First-principles data

When PtTiGeSi (P4mm) is calculated with HSE, the average volume per atom is 15.2 A^3/atom. When Cu4Zn2SiGeS8 (C2) (+3% uniaxial strain along [010]) is calculated with BEEF-vdW, the calculated electronic band gap is 1.11 eV. We ran HSE06+D3 on Se2 Si1 (Ibam) (at 4 GPa) and found that its unit-cell parameter a is 5.592 Å, its b-axis length is 8.916 Å, its c lattice constant is 5.709 Å, its density is 4.340 g cm⁻³, its average nearest-neighbor distance ⟨d_NN⟩ is 2.258 Å and its shortest center-to-vertex distance in the Si coordination polyhedron is 2.258 Å. As measured, Se2 Si1 (Ibam) has a = 5.76, b = 6.03, c = 9.76 Å (diffraction, on the paper's own axes). As measured, Se2 Si1 (Ibam) at ambient pressure has a density of 3.65 g/cm³. We ran OFR2 on Pb3 Pd4 Sr2 Zn1 (P4̄m2) and found that its formation energy is -0.50 eV per atom. We ran HSE06+D3 on Ga4 S1 Se1 Te2 (Pm) (+2% uniaxial deformation along [010], cell otherwise fixed) and found that its average nearest-neighbor distance ⟨d_NN⟩ is 2.469 Å, its shortest center-to-vertex distance in the S coordination polyhedron is 2.343 Å and its longest S–neighbour distance in the first coordination sphere is 2.421 Å. We ran SOGGA on Al1 V3 (P6₃/mmc) and found that its density of electronic states g(E) within roughly 0.2 eV on either side of the Fermi level is 1.554 states/eV per atom. We ran r²SCAN on C1 La1 Si2 V2 (P4/mmm) and found that its average volume per atom is 15.4 A^3/atom. When Bi2 Nb3 V1 Zr3 (P6̄2m) is calculated with GGA-PBEsol, the average volume per atom is 20.3 A^3/atom.